Calculated properties

Calculations on CsCu2NbO4 (I4/mcm) with r2SCAN meta-GGA yield a ΔEf of -1.8 eV/atom. With r2SCAN meta-GGA, we obtain for CuNbO4 (P2/c) a ΔEf of -1.9 eV/atom. With B3LYP, we obtain for Ba16AcSn15O47F (P1) a ΔEf of -2.3 eV/atom. With r2SCAN meta-GGA, we obtain for ZnH(OH) (Pnma) a ΔEf of -0.7 eV/atom. Calculations on Cs3Al2H3F6 (R-3c) with r²SCAN+rVV10 yield a ΔEf of -2.5 eV/atom. With HSE06 hybrid DFT, we obtain for Pb15PdS32 (I4) a ΔEf of -0.3 eV/atom. Calculations on Mg3CuAu9Zn7 (Pmmm) with r2SCAN meta-GGA yield a ΔEf of -0.3 eV/atom. With r2SCAN meta-GGA, we obtain for Li2MnTe2 (R3m) a ΔEf of -0.8 eV/atom. Calculations on Ra2InPaO6 (P-3m1) with r2SCAN meta-GGA yield a ΔEf of -3.0 eV/atom. Calculations on TaPd7Al12 (P3m1) (NM calculation) with r2SCAN meta-GGA yield a ΔEf of -0.6 eV/atom. Calculations on NaCdInI2Br2 (Pnma) with r2SCAN meta-GGA yield a ΔEf of -1.0 eV/atom. Calculations on ZnBeSi2N4 (Pc) with r2SCAN meta-GGA yield a ΔEf of -1.2 eV/atom. Calculations on CsBaMnCrN4 (Pbcm) with r2SCAN meta-GGA yield a ΔEf of -0.7 eV/atom. When AgI (hexagonal, P63mc) is measured, the formation enthalpy is -0.323 eV/atom. With HSE06+D3, we obtain for tetragonal silver iodide (P4/nmm) a ΔEf of -0.3 eV/atom. When WO2 (P21/c) is measured, the formation enthalpy is -590.1 kJ/mol, or -2.039 eV/atom. Calculations on tungsten dioxide (Pbcn) with r²SCAN+U yield a ΔEf of -1.9 eV/atom. Calculations on Mg6ZnAlSbTe7 (Pmn2_1) with r²SCAN+rVV10 yield a ΔEf of -0.9 eV/atom. Calculations on Ti6Ni17Ge4Si3 (I4mm) with r2SCAN meta-GGA yield a ΔEf of -0.6 eV/atom. With r2SCAN meta-GGA, we obtain for PdCr2O6 (P4_2/mnm) a ΔEf of -1.6 eV/atom. With r²SCAN+rVV10, we obtain for Y2Mg2Si2Te (R3m) a ΔEf of -0.7 eV/atom. Calculations on Hf11Ti35VSi (Pm) with DFT (PBEsol) yield a ΔEf of 0.0 eV/atom. With r2SCAN meta-GGA, we obtain for TaO(AsO4) (Pca2_1) a ΔEf of -2.2 eV/atom. Calculations on TlGd4Al3Ta2O16 (C2/c) with r²SCAN+rVV10 yield a ΔEf of -3.4 eV/atom. With r2SCAN meta-GGA, we obtain for Bi9VO16 (P-4) a ΔEf of -1.5 eV/atom. With r²SCAN+rVV10, we obtain for YBi2ScO8 (P2/c) a ΔEf of -2.2 eV/atom. With r2SCAN meta-GGA, we obtain for In2SnN2 (P6_3/mmc) a ΔEf of 0.3 eV/atom. With r2SCAN meta-GGA, we obtain for Mn3Fe3OsN7 (R3) a ΔEf of -0.2 eV/atom. Calculations on SrBe11Se12 (P-31m) with HSE06 hybrid DFT yield a ΔEf of -0.4 eV/atom. With r²SCAN+U, we obtain for Ca4Cr3VO16 (C222) a ΔEf of -2.5 eV/atom. With r2SCAN meta-GGA, we obtain for MgGaAlO4 (P4122) a ΔEf of -2.8 eV/atom. With r2SCAN meta-GGA, we obtain for Sc9GaN9 (P4/mmm) a ΔEf of -2.0 eV/atom. Measurements on FeO (Fm-3m) find a formation enthalpy of -272 kJ/mol (powder, tabulated thermochemical value). Calculations on iron(II) oxide (C2/c) with HSE06 hybrid DFT yield a ΔEf of -1.5 eV/atom. With r2SCAN meta-GGA, we obtain for Ca6Mg6Pd6H (P-6) (NM calculation) a ΔEf of -0.6 eV/atom.